Computed values

Q: What does MS0 give for Ta4ON (No. 119)?
A: The DOS near EF (about ±0.2 eV) is 0.395 states/eV per atom.

Q: What does BEEF-vdW give for Hf2SiC (P63/mmc) (on the lattice of Hf2SiN)?
A: The DOS near EF (about ±0.2 eV) is 0.305 states/eV per atom.

Task: estimate the HISS result for Ag2AuIn (No. 123) (using the Pd2AuIn cell parameters).
Answer: DOS near EF (about ±0.2 eV) 0.205 states/eV per atom and mean Fermi speed 14.59 10⁵ m/s

Q: What does DFT-LDA give for V2AlZn5 (No. 21)?
A: The DOS near EF (about ±0.2 eV) is 0.998 states/eV per atom, the spin polarization P close to the Fermi level is 6.82 % and the largest on-site spin moment is 1.393 μ_B.

Task: estimate the WC result for Au2Zn (No. 36).
Answer: DOS near EF (about ±0.2 eV) 0.293 states/eV per atom

Q: What does MS2 give for PbH4 (No. 15) (under 8 GPa)?
A: The DOS near EF (about ±0.2 eV) is 0.059 states/eV per atom.

Task: estimate the optB88-vdW result for delta-Pd2Al3 (under 1.5 GPa).
Answer: DOS near EF (about ±0.2 eV) 0.238 states/eV per atom

Task: estimate the GGA-PBEsol result for Pd2Au (No. 139).
Answer: DOS near EF (about ±0.2 eV) 1.319 states/eV per atom, mean Fermi speed 3.035 10⁵ m/s, ħω_p (directional average) 5.991 eV, bare in-plane plasma frequency ωp,ab 6.101 eV, bare c-axis plasma frequency ωp,c 5.765 eV and ρ0λ averaged over transport directions 7.156 10⁻¹⁶ Ω m²

Q: What does HSEsol give for SnBi3 (Pmm2)?
A: The DOS near EF (about ±0.2 eV) is 0.418 states/eV per atom.

Task: estimate the r²SCAN result for Li2AuGa (No. 216).
Answer: DOS near EF (about ±0.2 eV) 0.284 states/eV per atom, mean Fermi speed 10.83 10⁵ m/s, ħω_p (directional average) 7.845 eV and ρ0λ averaged over transport directions 8.976 10⁻¹⁶ Ω m²

Q: What does r²SCAN+rVV10 give for A15 Cr3Si (biaxial ε∥ = -1%, (111) plane)?
A: The DOS near EF (about ±0.2 eV) is 0.635 states/eV per atom, the total energy per atom referenced to zero strain is 3.833 meV/atom and the average in-plane stress (tensile positive) is -5.599 GPa.

Task: estimate the r²SCAN result for Mg3Ir2RhSn3 (No. 189).
Answer: DOS near EF (about ±0.2 eV) 0.444 states/eV per atom

Q: What does DFT-LDA give for Mn3Rh (No. 221)?
A: The DOS near EF (about ±0.2 eV) is 1.448 states/eV per atom and the mean Fermi speed is 3.219 10⁵ m/s.

Q: What does GGA-PBEsol give for ordered Mg0.5Zn0.5Hf (No. 99)?
A: The DOS near EF (about ±0.2 eV) is 0.764 states/eV per atom, the mean Fermi speed is 3.476 10⁵ m/s, the isotropic shear modulus μ (Hill approximation) is 47.42 GPa, the Young's modulus E in the Hill approximation is 119.6 GPa, the second-order elastic constant C11 is 150.7 GPa and the second-order elastic constant C12 is 25.77 GPa.

Task: estimate the GGA-PBEsol result for MoCr7 (I4/mmm) (+2% biaxial strain in the (001) plane).
Answer: DOS near EF (about ±0.2 eV) 0.754 states/eV per atom, total energy per atom referenced to zero strain 16.31 meV/atom and average in-plane stress (tensile positive) 10.68 GPa

Task: estimate the mTASK result for TaBrCl (No. 156).
Answer: DOS near EF (about ±0.2 eV) 0.350 states/eV per atom and mean Fermi speed 6.344 10⁵ m/s

Task: estimate the OFR2 result for ZrCu2Si2 (No. 139).
Answer: DOS near EF (about ±0.2 eV) 0.259 states/eV per atom

Q: What does HSE give for W2Al (P-3m1)?
A: The DOS near EF (about ±0.2 eV) is 0.409 states/eV per atom, the mean Fermi speed is 7.060 10⁵ m/s, the isotropic shear modulus μ (Hill approximation) is 112.8 GPa, the Young's modulus E in the Hill approximation is 294.2 GPa, the second-order elastic constant C11 is 440.5 GPa and the second-order elastic constant C12 is 199.1 GPa.

Task: estimate the LDA (VWN) result for LaAgMgAl4 (No. 123) (using the LaAgMgIn4 cell parameters).
Answer: DOS near EF (about ±0.2 eV) 0.512 states/eV per atom

Task: estimate the r²SCAN-L result for MgScZr (No. 129).
Answer: DOS near EF (about ±0.2 eV) 0.902 states/eV per atom

Q: What does GGA-PBEsol give for Si4CGe3 (Amm2) (at 3 GPa)?
A: The DOS near EF (about ±0.2 eV) is 0.091 states/eV per atom.

Q: What does GGA-PBEsol give for IrPd2NiGe2 (P-4m2)?
A: The DOS near EF (about ±0.2 eV) is 0.386 states/eV per atom, the isotropic shear modulus μ (Hill approximation) is 49.90 GPa, the Young's modulus E in the Hill approximation is 137.8 GPa, the second-order elastic constant C11 is 231.5 GPa, the second-order elastic constant C12 is 168.2 GPa and the second-order elastic constant C13 is 156.5 GPa.

Task: estimate the LDA (VWN) result for ZnNi2Sb (No. 225).
Answer: DOS near EF (about ±0.2 eV) 0.359 states/eV per atom and mean Fermi speed 6.768 10⁵ m/s

Task: estimate the DFT-LDA result for ScZrS (No. 129) (remark: doubtful: the cell may not be fully relaxed).
Answer: DOS near EF (about ±0.2 eV) 0.725 states/eV per atom

Q: What does r²SCAN give for LaTaNi2Ge2 (P-3m1)?
A: The DOS near EF (about ±0.2 eV) is 0.703 states/eV per atom, the ħω_p (directional average) is 3.219 eV, the bare in-plane plasma frequency ωp,ab is 3.645 eV, the bare c-axis plasma frequency ωp,c is 2.122 eV, the ρ0λ averaged over transport directions is 15.62 10⁻¹⁶ Ω m² and the in-plane ρλ product is 13.42 10⁻¹⁶ Ω m².

Task: estimate the AM05 result for ZnRu2B2 (P4/mbm).
Answer: DOS near EF (about ±0.2 eV) 0.371 states/eV per atom

Q: What does AM05 give for TiCoIrSn (No. 119) (remark: doubtful: the average over energy may be far from the value at the Fermi level itself, and can even change the other way)?
A: The DOS near EF (about ±0.2 eV) is 0.714 states/eV per atom and the mean Fermi speed is 1.794 10⁵ m/s.

Task: estimate the r²SCAN result for IrRhCdIn (F-43m).
Answer: DOS near EF (about ±0.2 eV) 0.320 states/eV per atom and mean Fermi speed 7.382 10⁵ m/s

Task: estimate the vdW-DF3-opt1 result for Y3NbN4 (No. 65).
Answer: DOS near EF (about ±0.2 eV) 0.247 states/eV per atom

Task: estimate the GGA-PBEsol result for CeScSi (I4/mmm).
Answer: DOS near EF (about ±0.2 eV) 3.071 states/eV per atom, spin polarization P close to the Fermi level 49.13 % and largest on-site spin moment 0.679 μ_B
In experiments on CeScSi (P-1), the ordered moment is 1.51 μB (for Ce, 1.5 K, neutron powder diffraction).

Q: What does r²SCAN+rVV10 give for In2CoNiSb2 (No. 160) ((10-10) plane strained biaxially by +1%, remaining dimensions unchanged)?
A: The DOS near EF (about ±0.2 eV) is 0.306 states/eV per atom, the total energy per atom referenced to zero strain is 2.843 meV/atom and the average in-plane stress (tensile positive) is 2.240 GPa.

Task: estimate the WC result for ordered Sn0.5Ge0.25Si0.25 (No. 25).
Answer: DOS near EF (about ±0.2 eV) 0.072 states/eV per atom